First-principles data

Q: What does WC give for trigonal GaAlN$_{2}$ [P3m1] (at 5 GPa)?
A: The computed band-gap energy is 2.99 eV.

Q: What does PBE+D3(BJ) give for ilmenite-type cadmium metastannate?
A: The computed band-gap energy is 1.11 eV.
Experiment gives CdSnO3 (R-3) a band gap of 3.07 eV (ilmenite).

Q: What does PBE0@PBE give for cubic cesium hexachlororhenate [Fm$\bar{3}$m]?
A: The computed band-gap energy is 3.50 eV.

Q: What does HSE03 give for cubic thallium(I) chloride [F$\bar{4}$3m]?
A: The computed band-gap energy is 3.90 eV.
Experimentally, TlCl (Pm-3m) has a band gap of 3.2 eV (single crystal, luminescence excitation spectra).

Task: estimate the DFT-PBEsol result for alpha-quartz silica [P3$_{1}$21] (-2% biaxial strain in the (0001) plane).
Answer: computed band-gap energy 5.84 eV
In experiments on unstrained SiO2 (hexagonal, P3121), the band gap is 8.9 eV (direct).

Task: estimate the DFT-PBE result for trigonal AlBNP [P3m1] (at 5 GPa).
Answer: computed band-gap energy 1.23 eV

Task: estimate the DFT-HSE06 result for trigonal Rb$_{2}$PdC$_{2}$ [P$\bar{3}$m1].
Answer: computed band-gap energy 2.37 eV
As measured, it has an optical gap of 2.77 eV (at the absorption edge's inflection point, at an unstated temperature, by diffuse reflectance, on a powder).

Q: What does DFT-r2SCAN give for roquesite (copper indium sulfide)?
A: The computed band-gap energy is 0.24 eV.
When CuInS2 (I-42d) is measured, the band gap is 1.55 eV (bulk).

Task: estimate the DFT-PBEsol result for a two-dimensional structure of Sb$_{2}$SeTe$_{2}$.
Answer: computed band-gap energy 0.80 eV

Q: What does RPBE give for rhombohedral CrFeO$_{3}$ [R$\bar{3}$]?
A: The computed band-gap energy is 0.16 eV.
Experimentally, CrFeO3 (alloy, R-3c) has a band gap of 1.67 eV (diffuse reflectance at room temperature).

Q: What does PBEsol+D3 give for hexagonal Ga$_{2}$SeS [P6$_{3}$mc] (-2% uniaxial strain along [1-100])?
A: The computed band-gap energy is 1.02 eV.

Q: What does DFT-PBE give for Co2FeIn [P4/mmm] (on the lattice of Co2FeAl)?
A: The computed band-gap energy is 0.00 eV.

Task: estimate the PBE0@PBE result for BaLiTeF [P4/nmm] (-0.8% biaxial strain in the (110) plane).
Answer: computed band-gap energy 4.04 eV

Q: What does WC give for Mg2HgSn2S5 [I4/mmm]?
A: The computed band-gap energy is 0.00 eV.

Task: estimate the DFT-PBEsol result for trigonal HfZrTiN$_{3}$ [P3m1] (+2.25% biaxial strain in the (0001) plane, other dimensions held).
Answer: computed band-gap energy 0.00 eV

Q: What does HSE06@PBE give for wurtzite lithium chloride (-1.6% biaxial strain in the (0001) plane)?
A: The computed band-gap energy is 7.42 eV.
Experimentally, unstrained LiCl (rock salt, Fm-3m) has a band gap of 9.4 eV (mostly low-temperature values).

Q: What does DFT-r2SCAN give for trigonal zinc silicon nitride [P3m1] (at 9 GPa)?
A: The computed band-gap energy is 1.08 eV.

Task: estimate the DFT (LDA) result for trigonal ZrNbS$_{3}$Te [P3m1].
Answer: computed band-gap energy 0.00 eV

Q: What does WC give for brownmillerite-type Sr$_{2}$In$_{2}$O$_{5}$ (-1% uniaxial strain along [001])?
A: The computed band-gap energy is 0.96 eV.

Q: What does DFT-r2SCAN give for orthorhombic HAuO$_{2}$ [Pmn2$_{1}$] (at 10 GPa)?
A: The computed band-gap energy is 0.00 eV.

Q: What does r²SCAN+SOC give for Ge2BiSb3Te8 [Pm] (-2.4% biaxial strain in the (001) plane, other dimensions held) (remark: doubtful: the gap is so narrow that the bands may be crossed or inverted)?
A: The computed band-gap energy is 0.05 eV.

Q: What does HSEsol give for rhombohedral GaCdInO$_{4}$ [R3m] (at 7.5 GPa)?
A: The computed band-gap energy is 2.31 eV.

Task: estimate the HSE06@PBE result for monoclinic WMoO$_{6}$ [P2$_{1}$] (-0.75% uniaxial strain along [010]).
Answer: computed band-gap energy 3.11 eV

Q: What does PBE+D3 give for tetragonal KNa$_{2}$AgO$_{2}$ [I4mm]?
A: The computed band-gap energy is 1.80 eV.

Q: What does WC give for monoclinic La$_{2}$ScTiO$_{6}$ [Pm]?
A: The computed band-gap energy is 0.00 eV.

Task: estimate the DFT-PBE result for CdZn11 [Pmm2] (-0.5% biaxial strain in the (100) plane).
Answer: computed band-gap energy 0.00 eV

Q: What does HSE06@PBE give for orthorhombic Cd$_{2}$ZnS$_{3}$ [Imm2] (at 3 GPa)?
A: The computed band-gap energy is 2.30 eV.

Q: What does DFT-PBE give for orthorhombic cesium lead bromide (-1% uniaxial strain along [100])?
A: The computed band-gap energy is 2.86 eV.

Task: estimate the PW91 result for a sheet of NbS2.
Answer: computed band-gap energy 0.00 eV

Task: estimate the HSE06@PBE result for monoclinic bismuth monobromide [C2/m] (on the lattice of BiI).
Answer: computed band-gap energy 1.02 eV

Task: estimate the HSEsol result for tetragonal Pb$_{2}$NbTiO$_{6}$ [P4/mmm].
Answer: computed band-gap energy 0.00 eV

Q: What does GW (G0W0@PBE) give for tetragonal HfZr$_{2}$TiO$_{8}$ [I$\bar{4}$2m] (+3% uniaxial strain along [100])?
A: The computed band-gap energy is 5.22 eV.